CdGeSbP (Cc) by r²SCAN+rVV10 => V/N 26 Å3/atom
LuPd3 (Pm-3m) by DFT (r2SCAN) => V/N 17 Å3/atom; vs measured: volume 16.35 Å³/atom (diffraction)
Bi3W2SbO12 (P1) by r²SCAN+rVV10 => V/N 13 Å3/atom
TbRh2Ge2 (I4/mmm, #139) by DFT (r2SCAN) => V/N 17 Å3/atom; vs measured: volume 17.43 Å³/atom (diffraction)
CdZn4Te4Se (Imm2, #44) by r²SCAN+rVV10 => V/N 28 Å3/atom
VRu4Si3 (Im-3m, #229) by DFT (r2SCAN) => V/N 13 Å3/atom
CaAgMg28Cr2O32 (Fmm2, #42) by hybrid DFT (HSE06) => V/N 10 Å3/atom
LaTiTaO6 (Pna2_1, #33) by DFT (r2SCAN) => V/N 13 Å3/atom
HfB2O5 (P21/c) by DFT (r2SCAN) => V/N 8 Å3/atom
Mg6CdIn (P-6m2, #187) by DFT (r2SCAN) => V/N 22 Å3/atom
Cu3Au-type PdCu3 by r²SCAN+rVV10 => V/N 12 Å3/atom; vs measured: volume 12.56 Å³/atom (diffraction)
BaAgO2 (P4/mmm, #123) by DFT (r2SCAN) => V/N 17 Å3/atom
Zn2SiSe4 (I-42m, #121) by DFT (r2SCAN) => V/N 24 Å3/atom
TiTeSe (P3m1) by r²SCAN+rVV10 => V/N 25 Å3/atom
wurtzite InP by hybrid DFT (HSE06) => V/N 26 Å3/atom; vs measured: InP (F-43m): volume 25.27 Å³/atom (diffraction)
NiTeO3 (Pnma, #62) by r²SCAN+U => V/N 12 Å3/atom
perite PbBiO2Cl by DFT (r2SCAN) => V/N 20 Å3/atom; vs measured: volume 19.49 Å³/atom (diffraction)
BaYCl5 (C2/c) by DFT (r2SCAN) => V/N 26 Å3/atom
SrMg2Cd9 (I41/amd) by DFT (PBEsol) => V/N 22 Å3/atom
In3GaO6 (Ia-3, #206), non-spin-polarized by DFT (r2SCAN) => V/N 12 Å3/atom
AgCr(SO4)2 (C2/m) by DFT (r2SCAN) => V/N 12 Å3/atom
Sc8VSi7O28 (Cm) by r²SCAN0 => V/N 11 Å3/atom
Y2GaTe (P6_3/mmc, #194) by DFT (PBEsol) => V/N 27 Å3/atom
LiGeTaO5 (P2_1/c, #14) by DFT (r2SCAN) => V/N 13 Å3/atom; vs measured: volume 12.50 Å³/atom (173 K, diffraction)
Ca3WO6 (R-3, #148) by r²SCAN+U => V/N 14 Å3/atom; vs measured: Ca3WO6 (P21/c): volume 12.91 Å³/atom (diffraction)
La2IrGe2 (C2/m, #12) by DFT (r2SCAN) => V/N 24 Å3/atom
NaZr4Te2Se6 (C2/m, #12) by DFT (r2SCAN) => V/N 29 Å3/atom
LaCuW2O8 (P-1) by DFT (r2SCAN) => V/N 14 Å3/atom; vs measured: volume 13.50 Å³/atom (diffraction)
AgAlP2Se6 (C2) by r²SCAN+rVV10 => V/N 24 Å3/atom
Pd5AuBi2 (Pmma, #51) by DFT (r2SCAN) => V/N 18 Å3/atom
Sn5Se4 (P21/c) by r²SCAN+rVV10 => V/N 29 Å3/atom
α-SnSe (Pnma, #62) by rev-vdW-DF2 => V/N 27 Å3/atom; vs measured: SnSe (Fm-3m): volume 27.27 Å³/atom (diffraction)